Computed values

In the lab, Rb0.5K0.5C (Pnma) shows a = 8.086, b = 5.218, c = 9.584 Å (298 K, laboratory powder X-ray diffraction, on the paper's own axes). With HSE06, we obtain for ordered Rb₀.₅K₀.₅C (Pnma, No. 62) a lattice constant a of 7.904 Å, a lattice constant b of 5.756 Å and a lattice constant c of 9.020 Å.
With HSE06, we obtain for Sn_Mg in magnesium metasilicate post-perovskite (on 1 of 6 sublattice sites) a lattice constant a of 2.723 Å, a lattice constant b of 9.384 Å, a lattice constant c of 6.753 Å, a mean distance from the doped site to its 8 nearest neighbours of 2.353 Å and a change in volume per atom of 6.768 %.
With r2SCAN, we obtain for FeRhNi₂ (I4/mmm, No. 139) a lattice constant a of 3.599 Å and a lattice constant c of 7.331 Å.
With r2SCAN, we obtain for Sc9Ga3O2 (P-3m1) a lattice constant a of 6.159 Å and a lattice constant c of 7.561 Å.
With r2SCAN, we obtain for Ag_Pd (site 1 of 2) in D022 Pd₃In (on 1 of 24 sublattice sites) a lattice constant a of 4.141 Å, a lattice constant c of 7.492 Å, a mean distance from the doped site to its 12 nearest neighbours of 2.852 Å and a change in volume per atom of 0.447 %.
Calculations on a (100) film of WPt2Ni (about 10 Å thick ({110} on the underlying tetragonal axes)) with PBEsol yield a lattice constant a of 3.789 Å, a lattice constant b of 7.739 Å, a mean distance to the nearest neighbour of 2.597 Å and a height between the outermost atoms of 7.603 Å.
Experiment gives CsK2YbP2O8 (P-3m1) a = 5.62, c = 7.998 Å (293 K, diffraction). Calculations on CsK2YbP2O8 (P-3m1) with PBEsol yield a lattice constant a of 5.740 Å and a lattice constant c of 7.582 Å.
With r2SCAN, we obtain for Sc₆Al₂CN (I4/mmm, No. 139) a lattice constant a of 6.296 Å and a lattice constant c of 8.903 Å.
Calculations on Fe3Pt13 (Amm2) with PBEsol yield a lattice constant a of 5.451 Å, a lattice constant b of 9.054 Å and a lattice constant c of 9.455 Å.
With r2SCAN, we obtain for SrMgZn (P31m, No. 157) a lattice constant a of 7.995 Å and a lattice constant c of 4.510 Å.
Calculations on La3RhAl3Ge2 (P31m) with r2SCAN yield a lattice constant a of 7.297 Å and a lattice constant c of 4.404 Å.
Calculations on Ge_Sb (site 3 of 3) in ordered Ga₀.₈Al₀.₂Sb (F222, No. 22) (on 1 of 15 sublattice sites) with r2SCAN yield a lattice constant a of 3.150 Å, a lattice constant b of 7.653 Å, a lattice constant c of 38.39 Å, a mean distance from the doped site to its 6 nearest neighbours of 2.780 Å and a change in volume per atom of -1.407 %.
Calculations on Zn_In (site 2 of 3) in ordered In₀.₃₇₅Ga₀.₆₂₅N (Cm, No. 8) (on 1 of 6 sublattice sites) with r2SCAN yield a lattice constant a of 10.74 Å, a lattice constant b of 6.560 Å, a lattice constant c of 5.734 Å, a mean distance from the doped site to its 4 nearest neighbours of 2.036 Å and a change in volume per atom of -1.686 %.
With r2SCAN, we obtain for Al substituting for Pt (5-fold site) in LaPt2Ga (Pnma) (1 in 16) a lattice constant a of 7.218 Å, a lattice constant b of 4.375 Å, a lattice constant c of 10.50 Å, a mean distance from the doped site to its 5 nearest neighbours of 2.695 Å and a change in volume per atom of -0.349 %.
With r2SCAN, we obtain for Ca substituting for Na (site 1 of 2) in Na2InRhO4 (P2/m) (1 in 8) a lattice constant a of 5.542 Å, a lattice constant b of 3.181 Å, a lattice constant c of 5.710 Å, a mean distance from the doped site to its 6 nearest neighbours of 2.341 Å and a change in volume per atom of 1.706 %.
Calculations on MgTiNi₂Sb₂ (I-42d, No. 122) with r2SCAN yield a lattice constant a of 5.952 Å and a lattice constant c of 11.93 Å.
With PBEsol, we obtain for In6P2As3Sb (P2/m) a lattice constant a of 6.874 Å, a lattice constant b of 3.976 Å, a lattice constant c of 9.949 Å, a density of 6.701 g/cm³, a mean distance to the nearest neighbour of 2.787 Å and a β of the conventional cell of 90.01 °.
With HSE06, we obtain for Ga substituting for In in HgInPSe (R3m) (7.69% Ga) a lattice constant a of 4.221 Å, a lattice constant c of 21.05 Å, a mean distance from the doped site to its 4 nearest neighbours of 2.426 Å and a change in volume per atom of -0.976 %.
Calculations on Ta₄InPbC₂ (Amm2, No. 38) with r2SCAN yield a lattice constant a of 14.23 Å, a lattice constant b of 3.214 Å, a lattice constant c of 5.574 Å, a density of 13.94 g/cm³, a mean distance to the nearest neighbour of 2.398 Å and a mean distance from Pb to its 12 nearest neighbours of 3.137 Å.
With r2SCAN+D3(BJ), we obtain for PdSeS (P3m1, No. 156) a lattice constant a of 3.651 Å and a lattice constant c of 4.797 Å.
Calculations on Mg substituting for W in WGe2 (I4/mmm) (1 in 9) with r2SCAN yield a lattice constant a of 3.339 Å, a lattice constant c of 8.256 Å, a mean distance from the doped site to its 10 nearest neighbours of 2.783 Å and a change in volume per atom of 1.866 %.
Calculations on Sb substituting for Se in PbB2Se4 (I422) (1 in 16) with r2SCAN yield a lattice constant a of 7.564 Å, a lattice constant c of 5.550 Å, a mean distance from the doped site to its 2 nearest neighbours of 2.289 Å and a change in volume per atom of 1.498 %.
Calculations on Mn_Co in TaCoNiSi₃ (R3m, No. 160) (on 1 of 4 sublattice sites) with r2SCAN yield a lattice constant a of 3.850 Å, a lattice constant c of 19.63 Å, a mean distance from the doped site to its 8 nearest neighbours of 2.371 Å and a change in volume per atom of 0.856 %.
Calculations on As_Sn in Pb₃SnO₆ (R-3, No. 148) (on 1 of 4 sublattice sites) with r2SCAN yield a lattice constant a of 5.929 Å, a lattice constant c of 14.07 Å, a mean distance from the doped site to its 6 nearest neighbours of 1.888 Å and a change in volume per atom of -0.928 %.